At the r²SCAN+rVV10 level, Pb3ZnS3Te in R3m, no. 160 shows a ΔEf of -0.59 eV per atom.
At the r²SCAN+SOC level, LaCuGa2 in R-3m (remark: doubtful: it includes the strain energy of another functional's geometry) shows a ΔEf of -0.55 eV per atom.
At the r2SCAN meta-GGA level, Hg3Zn4S7 in I-4m2 shows a ΔEf of -0.65 eV per atom.
According to MACE-MPA-0 (machine-learned potential), CsKLi2Se2 in P4mm, no. 99 has a ΔEf of -1.19 eV per atom.
According to SCAN+rVV10, WPt2S6 in C2/m, no. 12 has a ΔEf of -0.44 eV per atom.
At the PET-OMat-S (machine-learned potential) level, PtSi in P4/nmm, no. 129 shows a ΔEf of -0.59 eV per atom. Measurements on PtSi (Pnma) find a formation enthalpy of -120 kJ/mol (298.15 K).
At the WC level, CaTeF6 in Fm-3m shows a ΔEf of -2.74 eV per atom.
According to DFT (PBEsol), Ti2PdN in R-3m, no. 166 has a ΔEf of -1.27 eV per atom.
At the vdW-DF3-opt1 level, ZrMo2N3 in P4/mmm, no. 123 shows a ΔEf of -0.88 eV per atom.
According to r²SCAN+D3(BJ)-ATM, SrCaHf3O8 in Cm, no. 8 (remark: doubtful: it includes the strain energy of another functional's geometry) has a ΔEf of -3.65 eV per atom.
At the BEEF-vdW level, Hf4N2AsTe in P-6m2, no. 187 shows a ΔEf of -1.07 eV per atom.
According to HSE06 hybrid DFT, ScCdGaAl in Pmmm, no. 47 has a ΔEf of -0.40 eV per atom.
According to DFT-LDA, Ta2VSi2 in P4/mbm, no. 127 has a ΔEf of -0.57 eV per atom.
At the PBEsol+D3(BJ) level, ZnHgSeTe in P3m1 (remark: doubtful: it includes the strain energy of another functional's geometry) shows a ΔEf of -0.20 eV per atom.
According to DFT-LDA, KRb3Br4F4 in Amm2, no. 38 (remark: doubtful: it includes the strain energy of another functional's geometry) has a ΔEf of -2.07 eV per atom.
According to PET-OMAD-S (machine-learned potential), HfNbZnIn in P4mm, no. 99 has a ΔEf of -0.12 eV per atom.